AuKSe2Tl4 [I4/mcm] | r²SCAN+rVV10 | E_f: -0.4 eV/atom
CdMg3 [P63/mmc] | r2SCAN meta-GGA | shear modulus G: 25.7 GPa | elastic modulus: 65 GPa
O6Pb2SiTi [Pmn21] | HSE06 hybrid DFT | computed smallest valence-to-conduction band separation at the same k-point: 4.48 eV
Ba3MoO6 [Fm-3m] | DFT (PBE) | magnetic moment per atom: 0.0 Bohr magnetons per atom
CoSbSe [Pmn21] | r2SCAN meta-GGA | E_f: -0.3 eV/atom
Ca3F12Na2V2 [Cm] | r²SCAN+U | maximum on-site magnetic moment: 2.20 Bohr magnetons | Js: 0.00 T | E(lowest non-FM order) − E(FM): -72 meV per magnetic atom
CaZnPb [P63mc] | r2SCAN meta-GGA | calculated density: 6.98 g/cm3 | formation energy ΔEcp relative to the most competing phases: -15 meV/atom | cohesive energy of the solid: 2.62 eV/atom | electronic density of states at the Fermi level N(EF): 0.10 per eV per atom
GeSiY [Cmcm] | r2SCAN meta-GGA | magnetic moment per atom: 0.0 Bohr magnetons per atom
Co3Ni2O8 [R-3m] | r²SCAN+U | calculated density: 5.19 g/cm3 | formation energy ΔEcp relative to the most competing phases: 101 meV/atom
CsKO2 [Imm2] | HSE06 hybrid DFT | computed band-gap energy: 3.3 eV
Co4MnSe4 [P-42m] | r2SCAN meta-GGA | magnetic moment per atom: 0.6 Bohr magnetons per atom
Ti3VFe2P3 [Amm2] | r2SCAN meta-GGA | computed band-gap energy: 0.0 eV
Eu2InO6Ta [P21/c] | r2SCAN meta-GGA (remark: the magnetic order is undecided) | magnetic moment per atom: 1.4 Bohr magnetons per atom
I3Ru [Pmmn] | HSE06 hybrid DFT | computed band-gap energy: 1.0 eV
Cs2PdI2Br2 [Cmmm] | r²SCAN+rVV10 | V/N: 44 Å3/atom
Ca2O6VW [P21/c] | r2SCAN meta-GGA | E_f: -2.9 eV/atom
BiMg2O2(AsO4) [Cmcm] | r2SCAN meta-GGA | V/N: 13 Å3/atom
LuScBe2Ga2 [P3m1] | r2SCAN meta-GGA | E_f: -0.5 eV/atom
Mn2Na3NiP3 [P4/nmm] | r2SCAN meta-GGA | E_f: -0.6 eV/atom
Al2Li3Os [P4/nmm] | r2SCAN meta-GGA | V/N: 17 Å3/atom
Mn2Rh4AlGe [P4/mmm] | r2SCAN meta-GGA | E_f: -0.7 eV/atom
cubic BH4K [F-43m] | DFT (PBE) | V/N: 13 Å3/atom [experiment: BH4K (P42/nmc): volume 12.01 Å³/atom (diffraction)]
NaAg2PS4 [I222] | r²SCAN+rVV10 | V/N: 21 Å3/atom
As3Cs2KZn3 [P63/mcm] | r²SCAN+rVV10 | computed band-gap energy: 0.8 eV